DFT results

Formula	Space group	System	Functional	Remark	Result	observed
tetragonal FeCoN₂	P4̄m2	-	r2SCAN	-	magnetic moment 0.26 μB/atom	-
villiaumite (sodium fluoride)	-	-	r2SCAN+rVV10	-	cell volume per atom 11.9 Å3/atom	volume 12.44 Å³/atom (303 K, diffraction)
orthorhombic Nb₇Ni₃O₂₀	Amm2	-	r2SCAN	-	cell volume per atom 11.3 Å3/atom	-
orthorhombic SnO₅S	Pnma	-	HSE06	-	magnetic moment 0.00 μB/atom	-
(010) triclinic Bi₄PtRh₃SrK surface	P1̄	-	r2SCAN+rVV10	-	surface formation energy 0.68 J/m²	-
rhombohedral TiAlBiPbO₆	R3m	-	r2SCAN	-	magnetic moment 0.00 μB/atom	-
(001) tetragonal V₅B₆ surface	I4₁/amd	-	r2SCAN	-	surface formation energy 3.89 J/m²	-
(010) orthorhombic Hg₄NiMg surface	Cmmm	slab: large	RPBE	relaxed again to a volume 10% larger than its try's	DFT-RPBE adsorption energy E_ads of O 1.73 eV; RPBE adsorption energy of OOH 4.12 eV; DFT-RPBE adsorption energy of atomic oxygen minus that of OOH -2.39 eV	-
orthorhombic La₃NTe₃	Pnma	-	r2SCAN	-	bulk modulus B 43 GPa	-
tetragonal Ni₃Sc	P4̄m2	-	r2SCAN	-	magnetic moment 0.16 μB/atom	-
CaH2	Fm-3m	-	r2SCAN	-	formation energy per atom -0.65 eV per atom	CaH2 (Pnma): formation enthalpy -186.2 kJ/mol (298 K)
monoclinic CuS₄O₁₃	C2/c	-	r2SCAN+U+rVV10	-	cell volume per atom 12.3 Å3/atom	-
cubic WTi₇C₈	P4₃32	-	r2SCAN	-	cell volume per atom 10.1 Å3/atom	-
trigonal Al₂BeThYSi₃	P3m1	-	r2SCAN	-	modulus of rigidity (G) 63 GPa; Young's modulus 154 GPa	-
TiAl2Si	I4/mmm	-	r2SCAN	-	magnetic moment 0.00 μB/atom	-
orthorhombic Hf₃Th₂	Pbcm	-	r2SCAN	-	modulus of rigidity (G) 47 GPa; Young's modulus 116 GPa	-
(001) orthorhombic PbPd₂Ac surface	Pmma	-	r2SCAN	-	E_vac − E_F 3.52 eV	-
alpha-yttrium trialuminide	-	-	r2SCAN	-	cell volume per atom 19.6 Å3/atom	-
monoclinic Gd₈Si₄O₁₉	P2₁	-	r2SCAN	-	cell volume per atom 13.3 Å3/atom	-
CaZn(SO4)2	C2/m	site: Zn	an estimate of Ce³⁺'s light (r2SCAN+U ΔSCF and a learned potential's force constants)	-	estimated ΔE_Stokes(Ce³⁺) 0.19 eV; estimated bandwidth of each component of the Ce³⁺ emission doublet at 300 K 176 meV	-
monoclinic Sr₅O₆	C2/m	-	HSE06	-	calculated minimum direct energy gap 4.86 eV; theoretical density 4.91 g/cm3; E_compound − E_competing phases 38 meV atom⁻¹	-
Nb2O5	C2/c	-	HSE06	-	calculated VBM–CBM gap 3.27 eV	Nb2O5 (phase not stated): band gap 3.4 eV (approximate)
(001) triclinic Cs₂C₁₄As₃ surface	P1̄	-	r2SCAN+rVV10	-	surface formation energy 0.19 J/m²	-
Ti4MoB2HTe	C2/m	-	r2SCAN	-	magnetic moment 0.00 μB/atom	-